Computed values

Formula; Symmetry; Case; experiment; Method; Remark; Ionization energy [eV]
SnSi3S4Se4; -; sheet; -; LDA; doubtful; 6.05
monoclinic ordered Mo0.5W0.5Te2; C2/m; 2D sheet, 2-layer; -; rVV10; -; 4.89
O3-CoNaO2; R-3m; (11-20) facet, 8.7-Å-thick slab; -; r²SCAN; -; 3.59
orthorhombic ordered Ga0.2Al0.8As; Imm2; (100) facet, 8.1-Å-thick slab; -; GGA-PBE; -; 5.28
1T-HfS2; P-3m1; 2D sheet, 2-layer; -; LDA; -; 6.47
alpha-Sn; Fd-3m; (110) surface, 4.7 Å film, hydrogen-capped; -; GGA-PBE; -; 4.95
CuPt-ordered Ga0.5Al0.5As; R3m; (11-20) facet, 4.0-Å-thick slab; -; GGA-PBEsol; -; 5.44
hexagonal C2SiZr; P63mc; (10-10) facet, 11.4-Å-thick slab; -; GGA-PBE; -; 3.04
O2Ti(B); C2/m; (001) facet, 12.7-Å-thick slab; TiO2 (P42/mnm): ionisation energy = 7.36 eV (single crystal, (001) face, photoelectron spectroscopy); GGA-PBEsol; doubtful: the k-points may have missed a band edge, or a crossing of bands; 6.97
trigonal GaSeTeTl; P3m1; 2D sheet, 2-layer; -; r²SCAN+rVV10; doubtful; 6.01
rhombohedral ordered GaTe0.5Se0.5; R3m; 2D sheet, 2-layer; -; LDA; doubtful; 4.98
tetradymite-type Sb2SeTe2; -; 2D sheet, 2-layer; -; HSE; -; 4.91
InGaPSb; R3m; (11-20) surface, 8.4 Å film; -; optB88-vdW; -; 4.82
rhombohedral CGa2S; R3m; (11-20) facet, 7.0-Å-thick slab; -; PW91; -; 5.25
cubic strontium hydride SrH2; Fm-3m; (111) facet, 16.9-Å-thick slab; -; GGA-PBEsol; -; 3.91
rock-salt BaS; Fm-3m; (110) surface, 11.2 Å film; BaS (cubic, Fm-3m): ionisation energy = 4.9 eV (298 K, photoelectric threshold); PBE+D3(BJ); -; 3.71
trigonal AsGaInN; P3m1; (11-20) facet, 7.4-Å-thick slab; -; GGA-PBE; -; 4.69
MoS4Se2W2; -; 2D sheet; -; HSE06@PBE; doubtful; 6.01
beta-BeO; -; (001) facet, 4.0-Å-thick slab; -; HSEsol; -; 7.97
orthorhombic I2N2TiZr; Pmm2; 2D sheet, 2-layer; -; r²SCAN+rVV10; doubtful; 5.60
YScInN3; I4mm; (110) surface, 4.7 Å film; -; GGA-PBE; -; 3.59
GeS2Se6SiSn2; -; 2D sheet; -; PBEsol+D3(BJ); -; 5.82
SnGeSSe3; Cm; sheet, 1 layer; -; HSE06@PBE; doubtful; 6.42
α-cristobalite O2Si; P41212; (001) facet, 12.4-Å-thick slab; O2Si (amorphous): ionisation energy = 9.4 eV; GGA-PBE; -; 8.11
rhombohedral ordered ZnS0.5Se0.5; R3m; (11-20) facet, 5.8-Å-thick slab; -; HSE06@PBE; -; 6.54
rock-salt MgO; -; (110) facet, 7.5-Å-thick slab; MgO (Fm-3m): ionisation energy = 9.1 eV (UPS); r²SCAN; -; 4.82
In2GaAl2Sb5; R3m; (11-20) surface, 4.5 Å film; -; GGA-PBE; -; 4.95
2H-SSeW; P63mc; 2D sheet, 2-layer; -; LDA; doubtful; 4.25
In2Ga4SeS5; Cm; sheet, 2 layers; -; PBE0@PBE; doubtful; 6.60
tetragonal BiCaFS2; P4/nmm; 2D sheet, 1-layer-thick film; -; r²SCAN+D3(BJ); -; 5.00
cadmium selenide CdSe; -; (110) slab, t ≈ 13 Å, outermost Se atoms replaced with Te; -; PBE+D4; -; 5.24
rhombohedral C; R-3; (10-11) facet, H-passivated thin film, t = 4.0 Å; -; r²SCAN+D3(BJ)-ATM; -; 4.74